First-principles data

AlN (aluminum nitride) in P-6m2 was studied in GGA-PBEsol (remark: doubtful: the gap is so narrow that the bands may be crossed or inverted), where its theoretical band gap equals 0.04 eV. Measurements on AlN (hexagonal) find a band gap of 6.2 eV (300 K, direct). Within GGA-PBEsol, 4H-zinc selenide in P63mc is found to have a volume of 22.5 Å³/atom. As measured, ZnSe (F-43m) has a volume of 22.55 Å³/atom (diffraction). Bi2S2Se in P-3m1 was studied in PBE+D3(BJ), where its energy of formation equals -0.02 eV/atom. Within GGA-PBE, MoW2O9 in Cmmm (+3% uniaxial deformation along [001]) (remark: doubtful: the gap is so narrow that the bands may be inverted) is found to have a hole mass (harmonic mean over directions) of 1.835 m_e.